DFT results

InGa4As4Bi [Imm2, #44] by DFT-PBEsol (remark: without LO-TO splitting) → highest zone-center phonon 251 cm⁻¹
KLi2BN2 [I4/mmm, #139] by PET-OMAD-S+D3(BJ) (machine-learned potential) (remark: without LO-TO splitting) → highest zone-center phonon 1688 cm⁻¹
MgHg2Pb2S5 [Imm2, #44] by DFT-PBEsol (remark: without LO-TO splitting) → highest zone-center phonon 341 cm⁻¹
ZrGeO4 [Cmmm, #65], +1.5% (001) biaxial strain by DFT-PBEsol (remark: without LO-TO splitting) → highest zone-center phonon 754 cm⁻¹; vs lab value: unstrained ZrGeO4 (I41/a): highest zone-centre phonon 802 cm⁻¹ (powder, Raman spectroscopy)
Mn2PtGe [P4/mmm, #123], uniaxially strained by -2.4% along [100] by HSE12 (remark: without LO-TO splitting) → highest zone-center phonon 246 cm⁻¹
CdHg2Se2Te [Imm2, #44], using the MgHg2Se2Te cell parameters by DFT-r2SCAN (remark: without LO-TO splitting) → highest zone-center phonon 184 cm⁻¹
MgAl2TiO6 [R3] by rigid-ion Morse (force field) (remark: without LO-TO splitting) → highest zone-center phonon 851 cm⁻¹
1T-HfS2, +1% (0001) biaxial strain by DFT (LDA) (remark: without LO-TO splitting) → highest zone-center phonon 338 cm⁻¹; vs lab value: unstrained HfS2 (P-3m1): highest zone-centre phonon 336 cm⁻¹ (single crystal, Raman scattering)
YRhPtPd [Pmmm, #47] by MACE-MPA-0 (machine-learned potential) (remark: without LO-TO splitting) → highest zone-center phonon 177 cm⁻¹
In2Al2PAs3 [P-4m2, #115], +2% equibiaxial strain in (110), other strain components zero by HSE12 (remark: without LO-TO splitting) → highest zone-center phonon 370 cm⁻¹
Sr3PBr3 [Pm-3m, #221] by PBEsol+D3(BJ)-ATM (remark: without LO-TO splitting) → highest zone-center phonon 204 cm⁻¹
Na2InGaSe4 [I-4, #82], under 1 GPa pressure by DFT-r2SCAN (remark: without LO-TO splitting) → highest zone-center phonon 257 cm⁻¹
InGa3As2Sb2 [R3m, #160], -3% (11-20) biaxial strain by PET-OMat-S (machine-learned potential) (remark: without LO-TO splitting) → highest zone-center phonon 254 cm⁻¹
InGa3Al2Sb6 [Cm, #8] by DFT-HSE06 (remark: without LO-TO splitting) → highest zone-center phonon 321 cm⁻¹
FrAgHgS2 [I-4m2, #119] by PET-MAD-S 1.6+D3(BJ) (machine-learned potential) (remark: without LO-TO splitting) → highest zone-center phonon 239 cm⁻¹
orthorhombic LaGaO3, +4.5% [001]/[010] shear strain by DFT-PBEsol (remark: without LO-TO splitting) → highest zone-center phonon 682 cm⁻¹
K4AuHCl2 [P2/m, #10] by DFT-HSE06 (remark: without LO-TO splitting) → highest zone-center phonon 427 cm⁻¹
NbAg4 [I4/m, #87], -3% equibiaxial strain in (001), other strain components zero by DFT-r2SCAN (remark: without LO-TO splitting) → highest zone-center phonon 208 cm⁻¹
YRhGe3 [I4mm, #107] by DFT-HSE06 (remark: without LO-TO splitting) → highest zone-center phonon 281 cm⁻¹
Cr2Co [Fd-3m, #227], -0.5% (111) biaxial strain by PET-MAD-S 1.6 (machine-learned potential) (remark: without LO-TO splitting) → highest zone-center phonon 415 cm⁻¹
Sc2HfAu [P4/mmm, #123] by DFT-PBEsol (remark: without LO-TO splitting) → highest zone-center phonon 218 cm⁻¹
HfPt2Se6 [P-3m1, #164], under 8 GPa pressure by r2SCAN+D3(BJ) (remark: without LO-TO splitting) → highest zone-center phonon 255 cm⁻¹
scheelite-type LuVO4 [I41/a] by r2SCAN+D3(BJ)-ATM (remark: without LO-TO splitting) → highest zone-center phonon 847 cm⁻¹; vs lab value: highest zone-centre phonon 830 cm⁻¹ (Raman)
TiPd3Si8 [Pm-3m, #221], using the NiPd3Si8 cell parameters by DFT-PBEsol (remark: without LO-TO splitting) → highest zone-center phonon 432 cm⁻¹
TaCo2B2 [I4/mmm, #139] by DFT-PBEsol (remark: without LO-TO splitting) → highest zone-center phonon 672 cm⁻¹
Nb7Au [P4/mmm, #123] by PET-OMAD-S (machine-learned potential) (remark: without LO-TO splitting) → highest zone-center phonon 220 cm⁻¹
CaAu2Te2 [P-3m1, #164] by rev-vdW-DF2 (remark: without LO-TO splitting) → highest zone-center phonon 178 cm⁻¹
TiPt2Ge3 [Pm, #6] by DFT-PBEsol (remark: without LO-TO splitting) → highest zone-center phonon 309 cm⁻¹
Ga2AlTe3 [C2/m, #12] by rVV10 (remark: without LO-TO splitting) → highest zone-center phonon 354 cm⁻¹
Sc2CSe [P63/mmc, #194] by PET-OMAD-S (machine-learned potential) (remark: without LO-TO splitting) → highest zone-center phonon 548 cm⁻¹
MgRhPtAl [F-43m, #216] by PET-OMat-S (machine-learned potential) (remark: without LO-TO splitting) → highest zone-center phonon 328 cm⁻¹
Pd2NiSn4 [R-3m] by MACE-MPA-0 (machine-learned potential) (remark: without LO-TO splitting) → highest zone-center phonon 200 cm⁻¹